We ran optB86b-vdW on ZnIn2S2Te2 (P1) and found that its directionally averaged hole effective mass (harmonic mean) is 0.247 m_0.
When CoNi5 (P4/mmm) (-1.6% uniaxial strain along [110]) is calculated with HSE03, the magnetic moment is 1.04 Bohr magnetons per atom.
We ran vdW-DF2 on Pd2Cu2InSn (I4mm) and found that its DOS within ~0.2 eV of EF is 0.409 states/eV per atom.
When Zn3SnO (Pm-3m) is calculated with PET-OMat-S (machine-learned potential), the mean atomic volume is 16.4 Å³ per atom.
When Pd2CuSn (I4/mmm) (-1.5% biaxial strain in the (010) plane) is calculated with MACE-MPA-0 (machine-learned potential) (remark: without LO-TO splitting), the highest phonon wavenumber at q = 0 (without LO–TO splitting) is 180 cm^-1.
When MgAg2SnS4 (P-42m) (-3% biaxial strain in the (001) plane) is calculated with HSE06, the unit-cell parameter a is 5.493 angstrom, the unit-cell parameter c is 6.240 angstrom, the density is 4.296 g/cm^3, the mean nearest-neighbor separation is 2.448 angstrom, the shortest center-to-vertex distance in the S coordination polyhedron is 2.404 angstrom and the d_max from S to its first coordination shell is 2.565 angstrom.
When Sr2IrH5 (I4mm) (+3.6% uniaxial strain along [001], other dimensions held) is calculated with LDA (remark: without LO-TO splitting), the highest phonon wavenumber at q = 0 (without LO–TO splitting) is 1976 cm^-1.
When Ag2HgSiTe4 (I-42m) is calculated with PET-OMAD-S (machine-learned potential), the incompressibility is 45 GPa.
We ran rev-vdW-DF2 on SrPt2GaAl (I-4m2) and found that its mean atomic volume is 20.0 Å³ per atom.
We ran DD-r2SCANH on ZnSe (P63mc) and found that its calculated minimum direct energy gap is 2.842 eV. In the lab, ZnSe (F-43m) shows a band gap of 2.58 eV (298 K).
We ran GW (G₀W₀@r2SCAN) on kesterite CZTSe (at 1.5 GPa) and found that its calculated minimum direct energy gap is 0.295 eV. When Cu2ZnSnSe4 (I-4) at ambient pressure is measured, the band gap is 1.0 eV.
When baddeleyite-type TiO2 (P21/c) (-1.5% biaxial strain in the (001) plane) is calculated with PBEsol (remark: without LO-TO splitting), the highest phonon wavenumber at q = 0 (without LO–TO splitting) is 807 cm^-1. Experiment gives unstrained TiO2 (rutile, P42/mnm) a highest zone-centre phonon of 826 cm⁻¹ (B2g, highest Raman-active mode).
When Hf2W2N3 (Imm2) is calculated with PBEsol, the ρ(300 K) is 50.4 μΩ·cm.
We ran PBEsol on SrNiF6 (R-3m) (-3% biaxial strain in the (11-20) plane) (remark: without LO-TO splitting) and found that its highest phonon wavenumber at q = 0 (without LO–TO splitting) is 636 cm^-1.
When ScCu2AlO4 (P-3m1) is calculated with PBEsol, the low-frequency dielectric constant is 11.5.
When NbMoPt4 (Pmmm) is calculated with HSE06, the E_f is -0.64 eV atom⁻¹.
We ran HSE06 on MgPb4Te3SSe (Cm) and found that its calculated band gap Eg is 1.03 eV.
When Ga5In2As4Sb3 (R3m) is calculated with SOGGA11, the E_f is -0.07 eV atom⁻¹.
When half-Heusler TiIrSb (F-43m) (+2.4% uniaxial strain along [110]) is calculated with DD-RSH-CAM, the calculated minimum direct energy gap is 2.240 eV. Experiment gives unstrained TiIrSb (F-43m) a smallest direct gap of 2.4 eV (powder, diffuse reflectance).
We ran r2SCAN on LaNi2Ge (R-3m) and found that its mean magnitude of the group velocity on the Fermi surface is 4.366 10⁵ m/s, its directionally averaged bare plasma frequency is 4.813 eV, its free-carrier plasma energy in the ab plane is 5.496 eV, its unscreened plasma frequency along c is 3.013 eV, its ⟨ρλ⟩ (orientational average) is 12.40 10⁻¹⁶ Ω m² and its basal-plane ρλ is 9.523 10⁻¹⁶ Ω m².
When Zr6CoSe2 (P-62m) is calculated with SCAN (remark: doubtful: it includes the strain energy of another functional's geometry), the E_f is -0.79 eV atom⁻¹.
When ordered In0.5Al0.25Ga0.25P0.5Sb0.5 (Pm) is calculated with r2SCAN, the CBM effective mass is 0.07 m_0.
When ordered PbGe0.6Si0.4 (R3m) (on the lattice of Sn5Ge3Si2) is calculated with AM05, the calculated band gap Eg is 0.00 eV.
When Mg2Si (Fm-3m) (-2.4% uniaxial strain along [001]) is calculated with HSE06, the density is 2.042 g/cm^3, the mean nearest-neighbor separation is 2.726 angstrom, the shortest center-to-vertex distance in the Si coordination polyhedron is 2.726 angstrom, the d_max from Si to its first coordination shell is 2.726 angstrom and the average lateral strain is 0.406 %. Experiment gives unstrained Mg2Si (cubic, Fm-3m) a density of 1.94 g/cm³ (298 K).